We ran r2SCAN+rVV10 on Ti4Ni2As3 in Amm2, #38 and found that its magnetic moment per atom is 0.00 μB per atom.

We ran r2SCAN meta-GGA on CaAg2SnS4 in P-42m, #111 and found that its E_f is -0.78 eV atom⁻¹.

We ran r2SCAN meta-GGA on a Ti4SiC2(023) slab in Cmcm, #63 and found that its E_surf is 2.33 J/m^2.

We ran r2SCAN+rVV10, without spin-orbit coupling, over all directions on Ba(ClO4)2 in Fddd and found that its electron effective mass is 0.77 m_0.

We ran Boltzmann equation in the hybrid HSE06 on SrLu2O4 in Cmcm, #63 (temperature: 300) and found that its average κL at 300 K (HSE06, BTE) is 8.41 W/m-K, its phonon thermal conductivity κph in the direction where it is lowest, from the Boltzmann equation with HSE06 at 300 K is 5.91 W/m-K, its κL anisotropy (max/min) at 300 K from the HSE06 phonon BTE is 2.00, its mean ratio of phonon linewidth to phonon frequency at 300 K from the Boltzmann equation with HSE06 force constants is 2.01 % and its off-diagonal share of the lattice thermal conductivity at 300 K in an HSE06 BTE calculation is 4.03 %.

When a Sc2Ni4Ga3(100) slab in Cmce, #64 (treated as non-magnetic) is calculated with r2SCAN meta-GGA, the E_surf is 1.71 J/m^2.

We ran Meep, on r2SCAN on hcp Os and found that its polarization extinction ratio (PER) of the wire grid at 248 nm is 33.5 dB and its wire grid polarizer transmission (248 nm) is 60 %.

When Mg6FeO8 in Fm-3m is calculated with r2SCAN meta-GGA, the E_f is -2.66 eV atom⁻¹.

When the (010) surface plane of LuYO2(O2) in Cm, #8 is calculated with r2SCAN+rVV10, the E_surf is 1.73 J/m^2.

When Ba3GaN3 in P63/m, #176 is calculated with r2SCAN's bands fitted to HSE06's (with spin-orbit coupling), the Eg used (HSE06+SOC) is 1.20 eV.

We ran r2SCAN meta-GGA on a η2-CuAl(010) slab in C2/m, #12 and found that its E_surf is 1.40 J/m^2.

We ran r2SCAN meta-GGA on a Pr2Pt2In(100) slab in P4/mbm, #127 and found that its electron work function is 3.69 eV.

We ran r2SCAN+rVV10 on rhombohedral perovskite LaCuO3 and found that its volume per atom is 11.4 Å³ per atom. When it is measured, the volume is 11.54 Å³/atom (diffraction).

When a LaPd3Se4(211) slab in Pm-3n, #223 is calculated with r2SCAN meta-GGA, the electron work function is 4.88 eV.

We ran optB86b-vdW on Bi3Se4Br in C2/m, #12 and found that its computed Eg^dir is 1.01 eV.

When HfZr2Bi3 in Cmcm, #63 is calculated with r2SCAN, from the optical spectrum, the Drude plasma frequency is 2.22 eV.

When FeSb4 in C2/m, #12 is calculated with DFT (PBEsol), the E_f is 0.03 eV atom⁻¹.

We ran r2SCAN meta-GGA on a BaAl2Sb2O7(0001) slab in R32, #155 (remark: may be polar) and found that its E_surf is 1.80 J/m^2.

When Rb2Sc4O7 in P-31m, #162 is calculated with DD-r2SCANH with spin-orbit coupling, the Eg^dir − Eg (DD-r2SCANH) is 0.17 eV.

When V2B in I4/mcm is calculated with r2SCAN, from the Fermi surface, the average unscreened plasma frequency is 4.08 eV.

We ran the bands' velocities (r2SCAN, with PBEsol's spin-orbit correction) on TaTc in Pm-3m, #221 and found that its plasma frequency (r2SCAN, with any SOC correction) is 5.24 eV.

When BaMo4O8(PO4)2 in I-42m, #121 is calculated with r2SCAN+U, the E_f is -2.29 eV atom⁻¹.

When GaSiO3 in P-31m is calculated with TASK, the computed energy difference ΔEg between the smallest direct and fundamental band gaps in TASK is 0.00 eV.

We ran r2SCAN meta-GGA on Sc3Zr5N8 in R-3m, #166 and found that its superconducting gap variation across the Fermi surface (r2SCAN, SOC-corrected where applicable) is 42 %, its intrinsic London penetration depth from r²SCAN, with any correction for spin-orbit coupling is 38 nm, its intrinsic coherence length ξ0 (r²SCAN, SOC-corrected where applicable) is 116 nm, its λ⟨ω²⟩ (r2SCAN, with any SOC correction) is 1147 meV², its logarithmic moment ω_log of the Eliashberg spectral function at the r2SCAN level, after any spin-orbit correction is 35.8 meV and its thermodynamic critical field Hc at 0 K is 58 mT.